Task: estimate the PBEsol result for Ge2 Ta1 (I4/mmm) (+1% [100] uniaxial strain) (remark: without LO-TO splitting).
Answer: highest-frequency Γ mode without LO–TO splitting 227 cm-1

Task: estimate the r2SCAN+D3(BJ) result for Cd1 N2 Si1 (P-6m2) (at the lattice parameters of ZnSiN2).
Answer: avg. NN distance r_NN 1.802 Å and ⟨d⟩ from the Cd site to its 3 NNs 1.802 Å

Task: estimate the PBEsol result for Cr1 N2 Nb1 (P4/mmm) (at the lattice parameters of NbVN2).
Answer: net magnetic moment μ 0.58 μ_B/atom

Task: estimate the PBE result for alpha-AlAsO4 (+0.8% [0001] uniaxial strain).
Answer: volume per atom 14.7 A^3/atom
In the lab, unstrained AlAsO4 (P3121) shows a volume of 13.63 Å³/atom (293 K, diffraction).

Task: estimate the PBEsol result for a 2D sheet of Br6 Cu2 Mn1 (at the lattice parameters of Cu2ReBr6).
Answer: max. atomic spin moment m_s 3.343 Bohr magnetons

Q: What does PBE+U give for Eu1 Ga1 Sn1 (Cmcm)?
A: The lattice parameter a is 4.628 Å, the lattice parameter b is 7.979 Å and the lattice constant c is 18.25 Å.

Task: estimate the SevenNet-l3i5 (machine-learned potential) result for Ge1 Sc1 Si1 W1 (Pmc21) (remark: doubtful: it relaxed to a cell whose proportions differ from the given one's by over 8%).
Answer: frequency of the lowest Γ-point optical mode (negative values denote imaginary frequencies) 84.72 cm-1

Task: estimate the LDA result for L12 PdCu3 (Pm-3m) (-2% biaxial strain in the (001) plane).
Answer: N(E) within ~0.2 eV of E_F 0.354 states/eV per atom, E_strain 6.642 meV/atom and mean biaxial stress (tension positive) -4.299 GPa

Task: estimate the r2SCAN+rVV10 result for Br6 K2 Pb1 Sn1 (P4/mmm).
Answer: ΔE_f -1.44 eV per atom

Task: estimate the PBE+D3(BJ) result for Ga1 In1 Se1 Te1 (R3m) ((0001)-plane biaxial strain: +2.4%).
Answer: frequency of the lowest Γ-point optical mode (negative values denote imaginary frequencies) 39.95 cm-1

Q: What does r²SCAN give for Cd1 Mg4 O5 (I-4m2) ((001)-plane biaxial strain: -0.8%) (remark: doubtful)?
A: The hole effective mass (harmonic mean over directions) is 1.621 mₑ.

Task: estimate the PBEsol result for As2 Ba2 Ca1 (Cmc21).
Answer: hole effective mass (harmonic mean over directions) 0.456 mₑ

Q: What does PBE give for Cu3Au-type PtCu3?
A: The frequency of the lowest Γ-point optical mode (negative values denote imaginary frequencies) is 132.9 cm-1.

Task: estimate the PET-OMAD-S (machine-learned potential) result for Ag.
Answer: VRH shear modulus G 40.62 GPa, modulus of elasticity (Hill average) 108.8 GPa, C11 148.2 GPa, C12 94.57 GPa, C44 53.69 GPa and Poisson's ratio (Hill) 0.339
Experiment gives it a shear modulus of 30.3 GPa (293 K, isotropic aggregate), a Young's modulus of 83 GPa (fcc), a C11 of 124 GPa (single crystal, 300 K), a C12 of 93.4 GPa (A1, single crystal, 298 K, adiabatic), a C44 of 45.3 GPa (single crystal, 298 K) and a Poisson's ratio of 0.367 (isotropic).

Task: estimate the WC result for La1 O4 Ta1 (P2/c) (+0.5% [001] uniaxial strain).
Answer: volume per atom 13.6 A^3/atom
When unstrained La1 O4 Ta1 (Cmc21) is measured, the volume is 13.70 Å³/atom (diffraction).

Task: estimate the PBE result for C2 Hf2 N3 Nb3 (Imm2).
Answer: N(E) within ~0.2 eV of E_F 0.416 states/eV per atom

Q: What does PBEsol give for C4 Ge4 Pb1 Si7 (P3m1) (under 2.5 GPa)?
A: The lattice parameter a is 3.230 Å, the lattice constant c is 26.68 Å, the ρ is 5.116 g cm⁻³, the avg. NN distance r_NN is 2.084 Å, the shortest Pb–neighbor distance in the first coordination shell is 2.966 Å and the distance from Pb to its farthest first-shell neighbor is 3.230 Å.

Task: estimate the vdW-DF-C09 result for Mg2 O1 S1 (P4/mmm).
Answer: theoretical direct gap E_g,dir 3.103 eV

Task: estimate the PET-OMat-S (machine-learned potential) result for PtPdSi2 (P21/m) (-1.5% uniaxial strain along [100]).
Answer: E_strain 1.708 meV/atom and uniaxial stress σ (positive in tension) -2.227 GPa

Task: estimate the PET-MAD-S 1.6 (machine-learned potential) result for S2 Sn3 Te1 (P-3m1).
Answer: frequency of the lowest Γ-point optical mode (negative values denote imaginary frequencies) -66.39 cm-1

Q: What does PBE+D3(BJ) give for In1 N1 (+2.25% shear deformation between [11-20] and [0001])?
A: The E_strain is 1.067 meV/atom and the τ_shear is 0.961 GPa.

Q: What does PET-OMat-S (machine-learned potential) give for Ge1 Pt1 Ru1 Si1 (Pm) (remark: without LO-TO splitting)?
A: The highest-frequency Γ mode without LO–TO splitting is 395 cm-1.

Q: What does r²SCAN give for Co2 Ni1 Pt1 Si4 (Pm) ((001)-plane biaxial strain: -0.5%)?
A: The N(E) within ~0.2 eV of E_F is 0.222 states/eV per atom.

Task: estimate the r²SCAN result for Ir.
Answer: N(E) within ~0.2 eV of E_F 0.904 states/eV per atom, average Fermi velocity 7.982 10⁵ m/s, VRH shear modulus G 239.5 GPa, modulus of elasticity (Hill average) 593.3 GPa, C11 635.1 GPa and C12 249.7 GPa
Experiment gives it a shear modulus of 210 GPa (fcc), a Young's modulus of 520 GPa (291 K), a C11 of 580 GPa (single crystal, 300 K) and a C12 of 242 GPa (single crystal, 300 K).